KAgThS3 (Cmcm, No. 63) by HSE => calculated min. direct gap 3.40 eV
Hg3SbO2F6 (R-3m, No. 166) by r²SCAN+rVV10 => modulus of rigidity 13 GPa, Young's modulus 35 GPa
Au2In3 (P63/mmc, No. 194) by r²SCAN => ρ_calc 10.59 g/cm³, energy above the lowest-energy combination of other phases 2 meV per atom, cohesive energy of the solid 3.11 eV per atom, electronic density of states at the Fermi level N(EF) 0.36 per eV per atom
La2Ti3O9 (P21/m, No. 11) by r²SCANh (remark: without LO-TO splitting) => highest Γ-point phonon frequency 815 cm^-1
Ge2SeS (R3m) by r²SCAN+rVV10 => ρ_calc 4.72 g/cm³, energy above the lowest-energy combination of other phases 21 meV per atom, cohesive energy of the solid 3.72 eV per atom
LiBe2AlS4 (I-4, No. 82) by evGW0 => calculated band gap 5.21 eV
Sn3SeS2 (Pnma, No. 62), temperature: 900, bands: hse06, carriers: electrons, doping: 19 by r²SCAN's bands fitted to HSE06's (with spin-orbit coupling) => HSE06 band gap of the underlying bands, including spin–orbit coupling 1.05 eV
BiMnGeO5 (Pbam, No. 55) by r²SCAN+U => energy above the lowest-energy combination of other phases 27 meV per atom
Hf2TiTaAl3 (P6mm, No. 183) by r²SCAN => volume 17.6 Å³/atom
Fe(OH)F (R3m, No. 160) by HSE => calculated min. direct gap 3.54 eV
calcium gallate (CaGa2O4) (Fd-3m, No. 227) by r²SCAN => ρ_calc 4.92 g/cm³, energy above the lowest-energy combination of other phases 85 meV per atom, cohesive energy of the solid 5.07 eV per atom
ZnIn2GeN4 (Pmn21), temperature: 300, grain: 20 by Boltzmann equation in PET-MAD, on a structure that the potential relaxed and DFT didn't => direction-averaged lattice thermal conductivity at 300 K from the phonon BTE with a machine-learning interatomic potential 34.58 W/(m·K), phonon thermal conductivity in the direction of highest conductivity at 300 K from Boltzmann transport calculations with an ML potential 36.22 W/(m·K), Boltzmann-transport lattice thermal conductivity κl along the poorest-conducting direction at 300 K from a machine-learned force field 32.61 W/(m·K), ratio of maximum to minimum directional lattice thermal conductivity at 300 K from the Boltzmann transport equation with a machine learning interatomic potential 1.11, average isotopically pure lattice thermal conductivity at 300 K (BTE, machine-learning potential) 35.57 W/(m·K), average phonon linewidth-to-frequency ratio at 300 K from the Boltzmann transport equation with a machine-learned interatomic potential 0.71 %
Li5MgN4 (P4/m) by r²SCAN => modulus of rigidity 58 GPa, Young's modulus 139 GPa
trifluorosulfonium tetrafluoroborate ((SF3)(BF4)) (Pnma, No. 62) by HSE06+D3 => calculated band gap 6.84 eV
MgAl3NOF12 (R3m, No. 160) by r²SCAN+rVV10 => modulus of rigidity 46 GPa, Young's modulus 111 GPa
Re8CuAl5 (P4mm, No. 99) by r²SCAN => formation energy per atom -0.26 eV per atom
Hf3Co2Cu2Sb4 (Cmm2, No. 35) by r²SCAN => ρ_calc 9.52 g/cm³, cohesive energy of the solid 4.64 eV per atom
HgWSe2 (P-6m2) by r²SCAN+rVV10 => ρ_calc 9.99 g/cm³, energy above the lowest-energy combination of other phases 25 meV per atom, cohesive energy of the solid 4.07 eV per atom
NbN (P-62m), spin-orbit: if heavy by r²SCAN => electrical resistivity due to phonon scattering at 300 K in the direction of highest conductivity (r²SCAN plus any spin-orbit coupling correction) 13.53 micro-ohm cm, resistivity along the most resistive direction divided by that along the least resistive (r²SCAN, any spin-orbit correction included) 1.14, r2SCAN Ziman electron-phonon resistivity at 77 K, SOC-corrected where applicable 0.93 micro-ohm cm, relative increase in electron-phonon resistivity with temperature at 300 K in r²SCAN (spin-orbit correction included, if any) 0.462 % per K, Drude relaxation time at 300 K (r2SCAN, with any spin-orbit correction) 37.2 fs, unscreened plasma frequency (r2SCAN, spin-orbit corrected where applicable) 3.05 eV
BeTiGe3O9 (C2/m, No. 12) by HSE => calculated min. direct gap 3.77 eV, calculated E_gap with SO coupling 3.76 eV, ρ_calc 5.28 g/cm³, energy above the lowest-energy combination of other phases 34 meV per atom
CuCdBeGaTe4 (I-4, No. 82) by r²SCAN => formation energy per atom -0.41 eV per atom
PtPo7O16 (C2, No. 5), temperature: 300 by Boltzmann equation in r²SCAN => orientationally averaged κ_lat at 300 K from r2SCAN 1.57 W/(m·K), lattice thermal conductivity along the least conductive direction at 300 K (BTE, r2SCAN) 1.47 W/(m·K), highest-to-lowest directional ratio of lattice thermal conductivity κl at 300 K obtained by solving the BTE with r2SCAN force constants 1.20, average frequency-normalised phonon broadening at 300 K at the r2SCAN level 3.3 %, r2SCAN BTE coherent share of κ_lat at 300 K 38.78 %
Nb3VO5 (P21/m, No. 11) by r²SCAN+U => total magnetic moment per atom 0.00 μB per atom
strontium nickel tungstate (Sr2NiWO6) (I4/m, No. 87) by r²SCAN+U => volume 12.3 Å³/atom; vs experiment: volume = 12.22 Å³/atom (diffraction)
rubidium lead fluoride (RbPbF3) (R3c, No. 161) by r²SCAN => calculated band gap 4.46 eV
Rb3Y2ScSe2S4 (P-3m1, No. 164) by r²SCAN => total magnetic moment per atom 0.00 μB per atom
CuScSe2 (P3m1, No. 156), temperature: 600, bands: hse06, doping: 21 by r²SCAN's bands fitted to HSE06's (with spin-orbit coupling) => band gap (+) or band overlap (−) of the band structure used, in HSE06 with SOC 1.45 eV
Sc4SiTe3 (P2/c) by r²SCAN => bulk modulus B0 67 GPa
(321) OsIr3Al4 surface (Im-3m, No. 229) by r²SCAN => surface energy σ 2.85 J m-2
CsLiAlF5 (Imma) by r²SCAN+rVV10 => calculated band gap 7.55 eV
ScMgAu2 (Fm-3m, No. 225) by GGA-PBEsol => ρ(300 K) for 8 nm × 8 nm wire 18.3 micro-ohm cm
Tl3GeTe3 (R-3, No. 148) by r²SCAN+rVV10 => total magnetic moment per atom 0.00 μB per atom